First-principles data

Within PBE, ZrOF2 (Imma) is found to have a ρ of 4.47 g/cm3, a decomposition energy (negative if stable) of 24 meV per atom and a cohesive energy of 6.48 eV/atom.
Within HSE06, MgZnSb (P-3m1) is found to have a ΔEf of -0.2 eV/atom.
Within HSE06, RbAl2NbO6 (P-31m) is found to have a Heyd–Scuseria–Ernzerhof (HSE06) bulk modulus B of 65 GPa, a shear modulus (HSE06) of 27 GPa and a HSE06 Young's modulus of 71 GPa.
UPd2Al3 (P6/mmm) was studied in r2SCAN, where its maximum on-site magnetic moment equals 2.41 μB and its magnitude of the spin polarisation of the Fermi-level density of states equals 16 %. As measured, UPd2Al3 (P6/mmm) has an ordered moment of 0.85 μB (hexagonal, for U).
Within r2SCAN+U, RbCoO2 (Ima2) is found to have a V/N of 17 A^3/atom.
Rb2MnCl4 (Pbam) was studied in r2SCAN, where its magnetic moment per atom equals 0.0 Bohr magnetons per atom.
orthorhombic AgF2 was studied in r2SCAN, where its maximum on-site magnetic moment equals 0.48 μB, its saturation magnetisation μ_0M_s equals 0.00 T and its lowest energy among non-FM spin configurations, referenced to FM equals -52 meV per magnetic atom. In experiments on it, the ordered moment is 0.66 μB (orthorhombic, for Ag, 4.2 K).
Within PBE, RhGa3 (Cmcm) is found to have a ΔEf of -0.4 eV/atom. In the lab, RhGa3 (P42/mnm) shows a formation enthalpy of -179.6 kJ/mol (powder, high-temperature direct synthesis calorimetry).
CsNbTeO6 (Imma) was studied in PBE, where its magnetic moment per atom equals 0.0 Bohr magnetons per atom.
NiSe6Br2 (P-1) was studied in r2SCAN+rVV10, where its ΔEf equals -0.2 eV/atom.
BaB2O4 (C2/c) was studied in r2SCAN+rVV10, where its ρ equals 3.84 g/cm3 and its cohesive energy equals 6.66 eV/atom. Experiment gives BaB2O4 (β, R3c) a density of 3.85 g/cm³ (298 K).
Within r2SCAN+rVV10, InGaSe3 (R3m) is found to have a V/N of 25 A^3/atom.
Pt2COCl4 (P-1) was studied in r2SCAN+D4, where its magnetic moment per atom equals 0.0 Bohr magnetons per atom.
Within PBE, Cs4SrMnS4 (I222) is found to have a maximum on-site magnetic moment of 4.05 μB, a saturation magnetisation μ_0M_s of 0.00 T and a lowest energy among non-FM spin configurations, referenced to FM of -2 meV per magnetic atom.
Mg5Po3Te2 (Cmc21) was studied in r2SCAN+rVV10, where its ΔEf equals -0.8 eV/atom.
BaMnFeOSe2 (P21/m) (transition: Néel) was studied in PBE+U linear response, mean field, where its molecular-field Néel point from a linear-response calculation equals 534 K.
LaRhTe (F-43m) was studied in r2SCAN+rVV10, where its computed Eg equals 0.9 eV.
RbLuO2 (R-3m) was studied in HSE06, where its computed Eg equals 5.0 eV.
fluorite-type NiSi2 was studied in PBE, where its magnetic moment per atom equals 0.0 Bohr magnetons per atom.
Within r2SCAN, NbCo (Pm-3m) is found to have a bulk modulus B of 197 GPa.
Within r2SCAN, Li7Mg2F11 (P1) is found to have a ρ of 2.76 g/cm3, a decomposition energy (negative if stable) of 38 meV per atom and a cohesive energy of 4.54 eV/atom.
Fr4TlIBr4 (R3m) was studied in r2SCAN+rVV10, where its ΔEf equals -1.7 eV/atom.
Within r2SCAN, CuCr3O8 (C2/m) is found to have a ρ of 4.10 g/cm3, a decomposition energy (negative if stable) of 20 meV per atom and a cohesive energy of 4.88 eV/atom.
CuAlO(PO4) (C2/m) was studied in r2SCAN, where its magnetic moment per atom equals 0.0 Bohr magnetons per atom.
Within r2SCAN, CrOsO4 (Cmmm) is found to have a V/N of 10 A^3/atom.
KCrSi3O8 (Cm) was studied in r2SCAN, where its ΔEf equals -2.7 eV/atom.
Within r2SCAN, LiPaN2 (Fm-3m) is found to have a bulk modulus B of 222 GPa.
Within HSE06, SrSe11O23 (Pc) is found to have a computed Eg of 4.7 eV.
Na3TiCl6 (P21/c) was studied in r2SCAN, where its computed minimum vertical gap between the valence and conduction bands equals 0.76 eV.
Gd6WO12 (R-3) was studied in r2SCAN, where its computed Eg equals 3.2 eV.
Within r2SCAN, ThFeSi (I41md) is found to have a lowest energy among non-FM spin configurations, referenced to FM of -47 meV per magnetic atom.
Re3N3F14 (P1) was studied in the learned potential PET-MAD, at its own relaxed structure and not DFT's, where its MLIP-relaxed volume equals 14.10 A^3/atom, its MLFF-predicted E_form after MLFF relaxation equals -1.884 eV/atom and its MLIP energy above competing phases (MLIP-relaxed structures) equals -3 meV per atom.